Calculated properties

| crystal | symmetry | system | functional | result | measured |
|---|---|---|---|---|---|
| hexagonal Pd₂Pt₂GeSi | P6̄m2 | - | PET-OMat-S (machine-learned potential) | cell volume per atom 15.0 Å³/atom | - |
| tetragonal YSi₂TaO₈ | I4̄m2 | - | LAK | mh* (harmonic average over directions) 2.487 m_e | - |
| VOCl | - | atomically thin sheet, -2% biaxial strain in its plane | r2SCAN | electron affinity (EA) 5.55 eV | - |
| monoclinic InGaAl₆N₈ | Pm | +2.4% uniaxial strain along [010] | HSE06@PBE | calculated lowest direct bandgap 3.852 eV | - |
| orthorhombic IrCoSi₂ | Pmn2₁ | - | r2SCAN | density of states within about 0.2 eV of the Fermi energy 0.370 states/eV per atom | - |
| orthorhombic PtSi | Pnma | - | PBE | ρ 12.06 g/cc; mean distance to the closest neighbouring atom 2.437 angstrom; a-axis lattice constant 5.655 angstrom; lattice constant b 3.636 angstrom; c-axis lattice parameter 5.979 angstrom; average nearest-neighbor distance at the 10-coordinate Pt site 2.696 angstrom | density 12.4 g/cm³ (orthorhombic, 298 K), a = 5.595, b = 3.603, c = 5.932 Å (diffraction, on the paper's own axes) |
| orthorhombic CuGe₃Te₄ | Cmmm | - | MACE-MPA-0 (machine-learned potential) | formation energy -0.05 eV per atom | - |
| Pb3GaPO7 | P63mc | - | PBE | effective mass of electrons 0.60 m_e | - |